First-principles data

## orthorhombic CsPbBr3
r2SCAN0 results
C33: 21.0 GPa
C44: 6.0 GPa
C66: 7.1 GPa

## monoclinic Ge1 In2 Na2 Se6 [Cc], lattice parameters and atomic positions from r2SCAN+rVV10
PBE0 results
calculated minimum direct band gap: 3.07 eV
experimental value: band gap 2.47 eV (monoclinic)

## tetragonal Eu2 Ge2 O1 S6 Zn1 [P-421m]
r2SCANh results
cell length a: 9.382 angstrom
lattice constant c: 6.162 angstrom
experimental value: a = 9.397, c = 6.159 Å (powder XRD)

## ferroelectric LiNbO3 [R3c]
revPBE results
static k value: 35
experimental value: static permittivity 28 (single crystal, 298 K, component along modulating field)

## orthorhombic Ba1 O8 Se1 V2 [Pnma]
PBE results
cell length a: 14.264 angstrom
length of lattice vector b: 5.421 angstrom
lattice constant c: 9.264 angstrom
experimental value: a = 13.929, b = 5.379, c = 8.985 Å (296 K, diffraction, on the paper's own axes)

## magnesite (MgCO3) [R-3c]
r2SCAN results
K0: 117 GPa
experimental value: bulk modulus 107 GPa (calcite structure, powder, 300 K, high-pressure energy-dispersive XRD)

## cubic O2 Th1 [Fm-3m]
r2SCAN+rVV10 results
E_f: -4.2 eV per atom
experimental value: formation enthalpy -1227 kJ/mol (thorianite, cubic, 298 K)

## hexagonal Ce7 Ni3 [P63mc]
r2SCAN results
E_f: -0.1 eV per atom

## rock-salt SrS, lattice parameters and atomic positions from r2SCAN+rVV10
r2SCAN+rVV10 with independent particles and G0W0's gap, where absorption reaches 1 per μm results
remark: by direct transitions alone, 0.53 eV above the indirect gap
calculated optical gap: 4.91 eV
experimental value: band gap 4.32 eV (an indirect gap, at an unstated temperature)

## tetragonal As2 Na2 O1 Ti2 [I4/mmm]
PBE results
E_f: -1.2 eV per atom

## orthorhombic CaCl2 [Pnnm]
r2SCAN results
cell volume per atom: 28 Å³ per atom
experimental value: volume 28.09 Å³/atom (diffraction)

## paraelectric SbSI [Pnma]
r2SCANh results
cell volume per atom: 32 Å³ per atom
experimental value: volume 29.49 Å³/atom (diffraction)

## filled skutterudite PrFe4P12
HSE06 results
E_f: -0.4 eV per atom

## orthorhombic Ba1 Eu2 O5 Zn1 [Pnma]
r2SCAN results
magnetization M: 1.3 Bohr magnetons per atom

## Rb2CuCl4 [Cmce]
PBE+D3 results
Cu spin moment: 0.46 μB

## tetragonal Ce1 In5 Rh1 [P4/mmm]
AM05 results
magnetization M: 0.1 Bohr magnetons per atom

## monoclinic Mn3 S12 Sb4 Sm2 [C2/m]
rVV10 results
remark: in its own antiferromagnetic order; 4f moments left out
magnetization M: 0.0 Bohr magnetons per atom

## hcp Co [P63/mmc]
revPBE results
isotropic shear modulus: 98.1 GPa
effective isotropic Young modulus Y: 253 GPa
polycrystalline Poisson's ratio ν: 0.289
C11: 338 GPa
C12: 160 GPa
C13: 105 GPa
experimental value: shear modulus 79.92 GPa (hcp (A3)), Young's modulus 215 GPa (α (hexagonal), 293 K), Poisson's ratio 0.32 (single crystal, Voigt-Reuss average of measured single-crystal constants), C11 307 GPa (hcp), C12 165 GPa (single crystal, 300 K), C13 102.7 GPa (single crystal, 300 K)

## rhombohedral Ir3 La1 [R-3m]
r2SCAN+rVV10 results
magnetization M: 0.0 Bohr magnetons per atom

## rhombohedral CsGeBr3
BEEF-vdW results
cell length a: 8.169 angstrom
lattice constant c: 10.508 angstrom
experimental value: a = 7.899, c = 9.998 Å (powder X-ray diffraction)

## CsCl-type ScIr, r²SCAN-relaxed geometry
RPA results
E_f: -1.1 eV per atom
experimental value: formation enthalpy -180 kJ/mol (give or take 0.031, by direct synthesis calorimetry)

## rhodochrosite (MnCO3) [R-3c]
PBE0 results
K0: 108 GPa
experimental value: bulk modulus 108 GPa (compression equation of state)

## BaLa2In2S7 [Pbam]
r2SCAN results
E_f: -1.8 eV per atom

## rock-salt SnTe [Fm-3m]
B3LYP results
E_f: -0.2 eV per atom
experimental value: formation enthalpy -61.3 kJ/mol (298 K)